Calculated properties

In the lab, KBiS2 (R-3m) shows an optical gap of 1.55 eV (at room temperature, by diffuse reflectance, on a powder). According to PBE, KBiS$_{2}$ (potassium bismuth sulfide) [R$\bar{3}$m, no. 166] has a calculated band gap of 1.44 eV.
According to PET-OMat-S (machine-learned potential), a neutral B vacancy (site 1 of 2) in Ir4ZnAlB4 [C2/m] (30-atom cell, from the pure elements) (remark: doubtful: it relaxed to a cell whose proportions differ from the given one's by over 8%) has a defect formation energy of 0.51 eV.